Simulation summary

## orthorhombic perovskite lanthanum chromite
r²SCAN results
E_form: -3.19 eV/atom
experimental value: formation enthalpy -1536 kJ/mol, or -3.184 eV/atom (298.15 K, from solid-state cell emf measured at 875-1175 K)

## Zn3ScN3 (space group P63/mmc, No. 194)
r²SCAN results
E_form: -0.65 eV/atom

## RaSmCdPSe2 (space group Pnma, No. 62)
r2SCAN+rVV10 results
E_form: -1.60 eV/atom

## Ac2Se3 (space group Pnma, No. 62)
r²SCAN results
E_form: -2.38 eV/atom

## Ti8Co17Al7 (space group Fm-3m, No. 225)
r²SCAN results
E_form: -0.54 eV/atom

## Mg2AlGe2P5 (space group C2221)
r²SCAN results
E_form: -0.46 eV/atom

## GdGe15Te31I (space group P1, No. 1)
r2SCAN+rVV10 results
E_form: -0.09 eV/atom

## Hf2O2SeS (space group P4mm)
r2SCAN+rVV10 results
E_form: -2.72 eV/atom

## W4Sb(N2)(N3)23 (space group P1, No. 1)
HSE06+D3 results
E_form: 0.68 eV/atom

## RuTeSe (space group Pbca)
r²SCAN results
E_form: -0.45 eV/atom

## CuBeGePN4 (space group I-4, No. 82)
r²SCAN results
E_form: -0.51 eV/atom

## Bi2CdSe4 (space group Fd-3m, No. 227)
r2SCAN+rVV10 results
E_form: -0.48 eV/atom

## Sr3W2O9 (space group C2/c, No. 15)
r²SCAN results
E_form: -2.92 eV/atom

## K6BaTh6F30 (space group R-3, No. 148)
r²SCAN results
E_form: -4.05 eV/atom

## 1T-HfSe2 (space group P-3m1)
r2SCAN+rVV10 results
E_form: -1.54 eV/atom

## CsCe12O24 (space group P-3m1, No. 164)
r²SCAN results
E_form: -3.62 eV/atom